Crystal; Symmetry; System; lab value; Functional; Remark; Result
RbGaP; C2/m; -; -; r2SCAN+SOC; -; mean electron mass 0.25 electron masses
NiAu2In; -; (100) surface slab, thickness ≈ 8 Å, indexed as {110} in the underlying tetragonal cell; -; PBEsol; -; "lattice constant a 4.036 Å; lattice constant b 7.903 Å; mean distance to the nearest neighbour 2.722 Å; height between the outermost atoms 6.601 Å"
platinum; -; (111) surface slab, approx. thickness 9 Å, Ni instead of the outermost Pt; -; PBEsol; -; work function 5.00 eV
CrAg3S4; I-42m; Sb atom occupying a S lattice site (Sb_{S}), 1-in-16 replacement; -; r²SCAN; -; "density of states within about 0.4 eV of the Fermi level 0.375 states/eV per atom; spin polarisation near the Fermi level 43.49 %; net spin moment of the cell 5.092 μB; largest spin moment on one atom 1.881 μB"
RhPdZnGa(110) surface; P4mm; 8.6 Å thick film; -; r2SCAN+rVV10; -; work function 4.93 eV
Ca4PdAu3Al4Ge4; R3m; -; -; r²SCAN; doubtful; energy of mixing from CaPdAlGe and CaAuAlGe in the R3m structure -7.313 meV/atom
Sc2LiAlGa; Pmc21; -; -; HSE06; -; calculated band gap 0.00 eV
Cu6InGa; P-6m2; -; -; r²SCAN; -; density of states within about 0.4 eV of the Fermi level 0.300 states/eV per atom
Al2In2BN2As3; Pm; -; -; r²SCAN; doubtful: it includes the strain energy of another functional's geometry; energy of formation -0.25 eV per atom
zinc dibromide; P42/nmc; Cu atom occupying a Zn lattice site (Cu_{Zn}), 1-in-8 replacement; -; rVV10; -; "net spin moment of the cell 1 μB; largest spin moment on one atom 0.398 μB"
Nb3Rh; Pm-3n; -; band gap = 0 eV (a metal, no gap); HSE12s; -; calculated band gap 0.00 eV
Li2Ta3N5; C2/m; Nb atom occupying a Ta lattice site (Nb_{Ta}) (site 2 of 3), 16.7% Nb doping; -; r2SCAN+SOC; -; density of states within about 0.4 eV of the Fermi level 0.149 states/eV per atom
AgCu9(101) surface; P4/mmm; 7.7 Å thick film; -; HSEsol; -; calculated band gap 0.00 eV
Cs4Fe2O5; C2/c; neutral Cs vacancy (V_{Cs}) (6-fold site), vs. pure elements, 44 atoms/cell; -; PBEsol; not the ground state; defect formation energy 1.63 eV
Ca2ZnGa3Al4; P-4m2; neutral Al-on-Ga antisite defect (Al_{Ga}) (4-fold site), vs. pure elements, 30 atoms/cell; -; r²SCAN; -; defect formation energy 0.24 eV
SnAsSe3; R3m; sheet, 1 layer; -; HSE06+D3(BJ); doubtful: it includes the strain energy of another functional's geometry; energy of formation -0.13 eV per atom
Au3Cu(11-20) surface; R-3m; 4.3 Å thick film; -; EAM (force field); -; surface energy 1.27 J/m²
CoPd; P21/m; -; -; PBEsol+DMFT; -; "largest lasting moment of a d shell in the paramagnet 1.613 μB; largest instantaneous moment of a d shell 1.888 μB; mass enhancement of the quasiparticles 4.862"
YbAgIn2; Cmcm; -; -; PBEsol; doubtful: two programs disagree under PBEsol; density of states within about 0.4 eV of the Fermi level 3.499 states/eV per atom
Cs2TeCl4I2; I4/m; neutral Te-on-I antisite defect (Te_{I}), vs. pure elements, 36 atoms/cell; -; r2SCAN+rVV10; -; defect formation energy 2.19 eV
Tl2Cu2ZrS4; C2/m; -; -; PET-MAD-S 1.6 (machine-learned potential); -; "shear modulus (Hill average) 20.28 GPa; Young's modulus (Hill average) 52.53 GPa; Poisson's ratio (Hill average) 0.295; longitudinal speed of sound in a polycrystal 3.269 km/s; transverse speed of sound in a polycrystal 1.762 km/s; elastic Debye temperature 211.2 K"
KBiSTe; R3m; -; -; r2SCAN+D4; -; "calculated widest gap near the Fermi level 1.780 eV; calculated gap between filled and empty levels 1.780 eV"
Hf2Zr2Ti3N7; R3m; -; -; PET-OMat-S (machine-learned potential); -; "elastic constant C44 166.3 GPa; Poisson's ratio (Hill average) 0.256"
Ag8Sn3; C2/m; Al atom occupying a Sn lattice site (Al_{Sn}) (next to 11 Ag and 1 Sn), 1-in-9 replacement; -; PET-OMat-S (machine-learned potential); -; substitution energy -0.07 eV